{"formula": "B8 BaO", "xc": "GGA-PBEsol", "theoretical bandgap [eV]": 2.44, "measured": "BaO (Fm-3m): band gap 3.95 eV"}
{"formula": "Zn3AsI3", "sg": "Pm", "xc": "DD-r2SCANH", "theoretical bandgap [eV]": 3.04}
{"formula": "Ti₂CAs", "sg": "R3m, rhombohedral", "xc": "HSE", "theoretical bandgap [eV]": 0.00}
{"formula": "Sc₆InBi₂S₃", "sg": "C2/m, monoclinic", "xc": "r²SCAN", "theoretical bandgap [eV]": 0.00}
{"formula": "SrMg₂Pb₂", "sg": "I4/mmm, tetragonal", "xc": "HISS", "theoretical bandgap [eV]": 0.00}
{"formula": "CdBeSSe", "sg": "Pmn2₁, orthorhombic", "xc": "DD-r2SCANH", "theoretical bandgap [eV]": 3.53}
{"formula": "MgHfPd₂", "sg": "Fm3̄m, cubic", "xc": "BEEF-vdW", "theoretical bandgap [eV]": 0.00}
{"formula": "VSeCl", "sg": "C2/m, monoclinic", "case": "same cell size and shape as VSCl", "xc": "HSE06+D3(BJ)", "remark": "doubtful: the run may have ended in a false, metastable or unconverged electronic or spin state", "theoretical bandgap [eV]": 0.00}
{"formula": "TaZr₂Se₆", "sg": "P3̄m1, trigonal", "xc": "HSE06+D3(BJ)", "theoretical bandgap [eV]": 0.00}
{"formula": "Be2Pb2P3Sb", "sg": "C2", "xc": "HISS+SOC", "remark": "doubtful", "theoretical bandgap [eV]": 0.39}
{"formula": "YScIn₂N₄", "sg": "R3̄m, rhombohedral", "xc": "DSH", "theoretical bandgap [eV]": 3.15}
{"formula": "Ba₂ZrPbO₆", "sg": "I4/m, tetragonal", "xc": "HSE", "theoretical bandgap [eV]": 3.71}